When orthorhombic Al₂Fe₂Bi₂O₉ (Pbam) is calculated with r2SCAN+U, the theoretical energy band gap is 2.68 eV.
When triclinic AuAsF₈ (P1̄) is calculated with r2SCAN+rVV10, the theoretical energy band gap is 2.43 eV.
When orthorhombic K₂O₇Cl (Pmn2₁) is calculated with GGA-PBEsol, the theoretical energy band gap is 1.05 eV.
We ran r2SCAN meta-GGA on tetragonal Al₃Fe₅ (I4/mmm) and found that its theoretical energy band gap is 0.00 eV.
When ScAl2N3 (Cmc21) is calculated with HSE06 hybrid DFT, the theoretical energy band gap is 4.20 eV.
When LiHCO3·H2O (P1) is calculated with r2SCAN+rVV10, the theoretical energy band gap is 6.66 eV.
We ran HSE06 hybrid DFT on cubic Bi₄Cu₃La₃ (I4̄3d) and found that its theoretical energy band gap is 0.54 eV.
We ran HSE06 hybrid DFT on monoclinic Ta₂NiSe₂S₃ (C2/m) and found that its theoretical energy band gap is 0.00 eV.
We ran HSE06 hybrid DFT on monoclinic Ca₂SiB₂O₇ (P2₁) and found that its theoretical energy band gap is 7.35 eV.
We ran DD-r2SCANH with spin-orbit coupling on trigonal Sc₂Cs₃Br₉ (P3̄m1) and found that its theoretical energy band gap is 5.32 eV.
We ran r2SCAN meta-GGA on tetragonal Ga₈CoHf₂ (P4/mmm) and found that its theoretical energy band gap is 0.00 eV.
We ran HSEsol on orthorhombic K₂S₃ (Cmc2₁) and found that its theoretical energy band gap is 2.35 eV.
We ran HSE06 hybrid DFT on monoclinic ordered Rb₀.₅K₀.₅PO₃ (C2) and found that its theoretical energy band gap is 7.07 eV.
When tetragonal BiMgNa (P4/nmm) is calculated with HSE06 hybrid DFT, the theoretical energy band gap is 0.72 eV.
When RbNaTe (P63/mmc) is calculated with HSE06 hybrid DFT, the theoretical energy band gap is 2.54 eV.
When rhombohedral Dy₂CO (R3̄m) is calculated with r2SCAN meta-GGA (remark: 4f levels left out), the theoretical energy band gap is 0.00 eV.
We ran r2SCAN meta-GGA on Y3FeAl3Ge2 (P-62m) and found that its theoretical energy band gap is 0.00 eV.
When Li2Se (P4/nmm) is calculated with HSEsol, the theoretical energy band gap is 3.70 eV.
We ran r2SCAN+rVV10 on monoclinic WAlO₄ (C2/m) and found that its theoretical energy band gap is 1.41 eV.
We ran GGA-PBE on Cs2TlCuF6 (Fm-3m) and found that its theoretical energy band gap is 0.18 eV.
We ran r2SCAN+D4 on monoclinic P₂S₂F₃ (Cm) and found that its theoretical energy band gap is 3.26 eV.
We ran GGA-PBE on tetragonal Nb₃Si (I4̄) and found that its theoretical energy band gap is 0.00 eV. Measurements on Nb3Si (Pm-3n) find a band gap of 0 eV (a metal, no gap).
We ran HSE06 hybrid DFT on tetragonal HfNF (P4/nmm) and found that its theoretical energy band gap is 2.97 eV.
When tetragonal NbSrLiO₄ (I4̄) is calculated with HSE06 hybrid DFT, the theoretical energy band gap is 6.48 eV.